Simulation summary

| Crystal | Symmetry | System | Theory | Result | observed |
|---|---|---|---|---|---|
| bcc tungsten | - | - | WC | electronic density of states near the Fermi level (within about 0.4 eV) 0.486 states/eV per atom; ħω_p (directional average) 7.825 eV; mean ρ0 × λ over crystal directions 7.846 10⁻¹⁶ Ω m² | plasma energy = 6.4 eV; W (Im-3m): product of resistivity and mean free path = 10.1 10⁻¹⁶ Ω m² (film, by Fuchs' model, Fuchs-Sondheimer fit of resistivity against thickness) |
| PtNiSi2 | Pmc21 | (010) surface, 17.6 Å film | PET-OMat-S (machine-learned potential) | surface energy γ 1.83 J m⁻² | - |